DFT results

AlGa<sub>3</sub>Zn<sub>2</sub>O<sub>8</sub> in R-3m, no. 166; PBE (remark: doubtful: it includes the strain energy of another functional's geometry); energy of formation -1.95 eV per atom
MgZnO2 in P3m1, +1.5% biaxial strain in the (0001) plane; GW (G₀W₀@PBE); calculated band gap 3.68 eV [experiment: Mg0.5Zn0.5O (alloy): band gap 4.5 eV (film)]
SnMgO<sub>3</sub> in R-3, no. 148, on the lattice of MgTiO3; PBE; calculated band gap 3.30 eV [experiment: SnMgO3 (phase not stated): optical gap 3.38 eV (film, direct allowed, spray-deposited from 1:1 Mg:Sn solution, annealed at 500 C, Tauc plot)]
ZrSiO4 in P-6m2; r2SCAN; volume 23.3 Å³ per atom [experiment: ZrSiO4 (I41/amd): volume 10.97 Å³/atom (diffraction)]
rock-salt InN; PBE; Poisson's ratio (Hill average) 0.251; longitudinal speed of sound in a polycrystal 5.909 km/s; transverse speed of sound in a polycrystal 3.408 km/s; elastic Debye temperature 478.5 K [experiment: InN (P63mc): Debye temperature 660 K (298 K)]
Ge<sub>2</sub>ZrSnO<sub>6</sub> in R3m, no. 160, at 6 GPa; PBEsol; change in volume -4.893 %
PdAuSn8 in C222, +1.5% biaxial strain in the (001) plane; LDA; density of states within about 0.2 eV of the Fermi level 0.456 states/eV per atom
GeS, atomically thin sheet, +0.5% biaxial strain in its plane; PBE (remark: doubtful: it relaxed to a cell whose proportions differ from the given one's by over 8%); ionization potential 5.13 eV